RbHgGeF₆ (space group C2/m) by HSE → computed least direct gap 4.45 eV, density 4.21 g/cm³
K₂Li₂SiSe₄ (space group Ibam) by r²SCAN → magnetic moment 0.00 μB per atom
La₃Cu₄P₄O₂ (space group I4/mmm) by r²SCAN → spin polarisation of the current, negative for the minority spin 0.0 %, lowest plasma frequency of any direction 0.97 eV, highest plasma frequency of any direction 3.22 eV, resistivity times mean free path 33.5 10⁻¹⁶ Ω m², resistivity times mean free path, along the best axis 24.4 10⁻¹⁶ Ω m², resistivity times mean free path, along the worst axis 132.9 10⁻¹⁶ Ω m²
CsHfF₅ (space group P1) by r²SCAN → density 5.79 g/cm³
Ba(OH)F (space group Pmn2₁) by r²SCAN → formation energy -2.72 eV per atom
YPd₂Be₃ (space group P6/mmm) by r²SCAN → largest atomic moment 0.07 μB, magnetisation 0.05 T, size of the spin polarisation at Fermi level 15 %
Rb₂AuBrF₈ (space group Immm) by r2SCAN+rVV10 → magnetic moment 0.00 μB per atom
YIn₂Te (space group P4/mmm) by r2SCAN+rVV10 → density 6.56 g/cm³, energy above competing phases 153 meV/atom, cohesive energy 3.77 eV/atom, states at Fermi level 0.39 per eV per atom
LiV₂ReO₉ (space group P4/n), compare: mixture by GGA-PBEsol → volume in PBEsol 14.59 Å³ per atom, formation energy in PBEsol -2.089 eV per atom
La3P2 (space group Immm) by r2SCAN+rVV10 (remark: the magnetic order is undecided) → largest atomic moment 0.02 μB, magnetisation 0.02 T, size of the spin polarisation at Fermi level 21 %
KSrSb (space group Pnma) by r2SCAN+rVV10 → computed band gap 1.94 eV
KMgSb (space group P4/nmm) by r²SCAN → electron effective mass 0.32 electron masses
TlYTe₂ (space group R3m) by r2SCAN+rVV10 → magnetic moment 0.00 μB per atom
nitrogen pentoxide (space group C2/c) by r2SCAN+rVV10 → volume 12.1 Å³ per atom; vs observed: N2O5 (P63/mmc): volume = 11.89 Å³/atom (diffraction)
TiBCl (space group P3̄m1), wavelength: 633, thickness: 10 by PBEsol, for the best-conducting or the mean polarisation → energy of the lowest plasmon for the best-conducting or the mean polarisation 5.87 eV
LiTa₂S₄ (space group P3̄m1) by anisotropic Eliashberg theory in PBEsol → superconducting temperature by anisotropic Eliashberg theory 0.8 K
LaIrGe (space group I4₁md) by r2SCAN with spin-orbit coupling → mean spin splitting at the Fermi level in r2SCAN 141 meV
Na₂MgSiO₄ (space group Pna2₁) by at 0 K, r2SCAN → largest clamped Pockels coefficient r 0.07 pm/V, largest clamped n³r over the permittivity along the field 0.05 pm/V, clamped n³r in the best direction 0.3 pm/V
KSb (space group P2₁/c) by r2SCAN+rVV10 → volume 37.5 Å³ per atom; vs observed: volume = 37.39 Å³/atom (diffraction)
Lu₃Al₂F₁₅ (space group P2/c) by r²SCAN → volume 15.9 Å³ per atom
KNaB₂O₄ (space group R3) by HSE → computed band gap 6.04 eV
Ge2Sb2Te5 (space group R-3m) by r2SCAN+rVV10 → volume 30.2 Å³ per atom
Na₃Sc₇S₁₂ (space group C2/m) by r²SCAN → density 2.81 g/cm³, energy above competing phases 3 meV/atom, cohesive energy 5.14 eV/atom
PtHf₂N₂I₄ (space group C2/m) by DD-r2SCANH with spin-orbit coupling → excess of the least direct gap over the band gap by DD-r2SCANH 0.04 eV